Simulation summary

intermetallic Ti$_{2}$RhAl$_{2}$ (space group R3m, no. 160)
functional: SevenNet-0 (machine-learned potential)
lowest zone-center optical phonon frequency (negative if imaginary): 53.16 1/cm

hafnium ruthenium germanide (HfRu$_{4}$Ge$_{3}$) (space group Pmmm, no. 47)
functional: PBEsol+SOC
remark: doubtful: it includes the strain energy of another functional's geometry
formation energy: -0.4 eV atom⁻¹

O8 Si1 Y4 (space group C2/m, no. 12), at 1.5 GPa
functional: mBJ
computed electronic band gap: 5.2 eV

C4 Cr1 Si1 Ti2 (space group P3m1, no. 156), on the lattice of Ti2SiMoC4
functional: HSE06 hybrid DFT
largest atomic spin magnetic moment: 2.498 μ_B

NpOSe (space group P4/nmm), +2.4% uniaxial strain along [100]
functional: PBEsol+SOC
magnetic moment per atom: 0.9 μB per atom

cubic perovskite rubidium tantalate, on the lattice of KTaO3
functional: r2SCAN+SOC
remark: doubtful
directionally averaged hole effective mass (harmonic mean): 1.414 m0

orthorhombic SRO
functional: r2SCAN meta-GGA
magnetic moment per atom: 0.4 μB per atom
experiment: saturation moment per atom 0.28 μB (orthorhombic perovskite)

barium vanadium oxide (Ba$_{3}$V$_{2}$O$_{6}$) (space group I4/mmm, no. 139)
functional: r2SCAN meta-GGA
computed electronic band gap: 0.0 eV

calcium palladium sulfide (Ca$_{4}$PdS$_{6}$) (space group R-3c, no. 167)
functional: DFT-LDA
effective mass of electrons: 0.33 m0

C$_{24}$H$_{14}$N$_{2}$O$_{2}$Se$_{2}$ (space group P2$_{1}$/c, no. 14)
functional: rVV10
remark: doubtful: two programs disagree under rVV10
directionally averaged hole effective mass (harmonic mean): 2.982 m0

intermetallic Hf$_{8}$Zn (space group I4/mmm, no. 139), at 3 GPa
functional: r2SCAN meta-GGA
a-axis lattice constant: 9.343 Å
unit-cell parameter c: 4.272 Å
ρ: 13.30 g/cm^3
mean nearest-neighbor separation: 3.061 Å
distance from zinc to the closest atom in its first coordination shell: 3.057 Å
longest Zn bond length in the first coordination shell: 3.110 Å

CsCl-type IrGa (space group Pm-3m, no. 221)
functional: HSE06 hybrid DFT
remark: doubtful: it includes the strain energy of another functional's geometry
formation energy: -0.6 eV atom⁻¹
experiment: formation enthalpy -86.6 kJ/mol (298 K, direct synthesis calorimetry)